DFT results

AsINi2, isolated sheet | PW91 | density of states within about 0.2 eV of the Fermi level 1.430 states/eV per atom | spin polarisation near the Fermi level -9.35 % | largest spin moment on one atom 0.322 μB
BaCd in Pm-3m, no. 221 | DFT (PBE) | density of states within about 0.2 eV of the Fermi level 0.749 states/eV per atom | mean Fermi velocity 5.984 10⁵ m/s | Drude plasma energy (mean over directions) 4.441 eV | resistivity times mean free path, ρλ (mean over directions) 16.26 10⁻¹⁶ Ω m²
Al3AsSb2 in Imm2, no. 44 | PBE+D3(BJ) | volume 26.8 Å³ per atom
AlN (aluminium nitride) in P63/mmc, no. 194, uniaxially strained by +1.5% along [11-20] | PBEsol+D3 | hole mass (harmonic mean over directions) 0.675 m_e | energy relative to the unstrained cell 3.305 meV/atom | uniaxial stress, positive in tension 8.108 GPa
rock-salt yttrium monoarsenide | DFT (PBE) | formation energy -1.57 eV per atom [observed: formation enthalpy = -77.4 kcal/mol (NaCl structure)]
GaInO7Zn4 in P63/mmc, no. 194 | DFT (PBE) | volume 12.3 Å³ per atom
ordered Sn0.25Si0.25Ge0.5 in Cm, no. 8, ordered Cm structure with 44% unlike-atom pairs | r2SCAN meta-GGA | density of states within about 0.4 eV of the Fermi level 0.053 states/eV per atom
Al2As3In in P3m1, no. 156, uniaxially strained by +1.6% along [0001] | DFT (PBEsol) | energy relative to the unstrained cell 2.168 meV/atom | uniaxial stress, positive in tension 1.782 GPa
CuInSSe in I212121, no. 24, ε_biax = -4.5% in the (001) plane | DFT-LDA | energy relative to the unstrained cell 22.53 meV/atom | mean in-plane stress, positive in tension -3.740 GPa
SnGe in P63/mmc | revPBE | density of states within about 0.2 eV of the Fermi level 0.518 states/eV per atom | mean Fermi velocity 9.780 10⁵ m/s
CoCrGe2 in P21, no. 4 | PET-OMat-S (machine-learned potential) (remark: without LO-TO splitting) | highest zone-center phonon frequency 311 cm⁻¹
ZnCl2 (zinc(II) chloride), isolated sheet, -1% equibiaxial in-plane strain | revPBE+D3(BJ) | electron affinity 2.94 eV
cubic cesium hexaiodozirconate | DFT (PBEsol) (remark: without LO-TO splitting) | highest zone-center phonon frequency 180 cm⁻¹
ordered Zr0.25Ti0.75O2 in Cmmm, no. 65, ε_biax = -2.4% in the (010) plane | GFN1-xTB (tight binding) | theoretical band gap 1.60 eV
ordered Ga0.5Al0.5N in P3m1, no. 156 | DFT (PBEsol) | lowest optical phonon at the zone centre (negative if imaginary) 181.3 cm⁻¹ | mean electronic relative permittivity 5.127 | long-wavelength refractive index (mean over directions) 2.264 | birefringence (extraordinary less ordinary index) 0.037 [observed: Ga0.5Al0.5N (alloy, P63mc): electronic permittivity = 4.4 (film, in the basal plane, infrared ellipsometry)]
CdS3Zn2 in P3m1, no. 156 | r2SCAN meta-GGA | hole mass (harmonic mean over directions) 0.559 m_e
cubic sodium tetraselenoantimonate in I-43m, no. 217 | HSE06+D3(BJ) | theoretical band gap 1.82 eV
ordered InP0.25As0.75 in P-43m, no. 215, uniaxial [111] strain of +1.6%, laterally clamped | r2SCAN meta-GGA | energy relative to the unstrained cell 2.443 meV/atom | uniaxial stress, positive in tension 1.779 GPa
AgNi in R-3m, no. 166, under an applied pressure of 1.5 GPa | DFT (PBE) | mean Fermi velocity 3.039 10⁵ m/s | largest spin moment on one atom 0.366 μB
As5In6N in P31m, no. 157 | HSE06 hybrid DFT | theoretical band gap 0.00 eV
O8SiSn2Ti in P-1, no. 2 | DFT (PBEsol) | mean electron effective mass 1.26 electron masses
Cl6Rb2W in Fm-3m, no. 225, under an applied pressure of 0.5 GPa | r2SCAN meta-GGA | volume 26.6 Å³ per atom [observed: Cl6Rb2W (Fm-3m) at ambient pressure: volume = 27.42 Å³/atom (293 K, diffraction)]
CoFe4NiPt2 in R3m, no. 160 | EAM (force field) | volume 11.7 Å³ per atom
ordered Sc0.4In0.2Al0.4N in C2/c, no. 15 | DFT (PBEsol) | volume 10.4 Å³ per atom
NaBiTi2O6 (BNT) in P4/mmm, no. 123 | DFT (PBE) | theoretical band gap 2.03 eV [observed: Bi0.5Na0.5TiO3 (rhombohedral perovskite, R3c): band gap = 3.07 eV (powder, UV-vis absorption)]
Hg3Rb5 in P3m1, no. 156 | PET-OMAD-S (machine-learned potential) (remark: without LO-TO splitting) | highest zone-center phonon frequency 79 cm⁻¹
Tb2Cr4Si5 in Ibam | DFT (PBE) | lattice constant a 7.783 Å | lattice constant b 16.60 Å | lattice constant c 5.067 Å
AsGa7Sb6 in R3m, no. 160 | PW91 (remark: doubtful) | density of states within about 0.4 eV of the Fermi level 0.034 states/eV per atom
hexagonal Mg2Ni in P6222, no. 180, uniaxially strained by -1% along [0001] | DFT-LDA | mean transverse strain 0.232 %
CHf2Si in Pmmn, no. 59 | r2SCAN meta-GGA | density of states within about 0.2 eV of the Fermi level 0.217 states/eV per atom
skutterudite NiSb3, in the RhSb3 lattice | HSE06 hybrid DFT | theoretical band gap 0.00 eV
ordered Ba0.5Ca0.5Mg2As2 in P2/m, no. 10, ε_biax = -0.8% in the (001) plane | DFT (PBEsol) | theoretical band gap 0.98 eV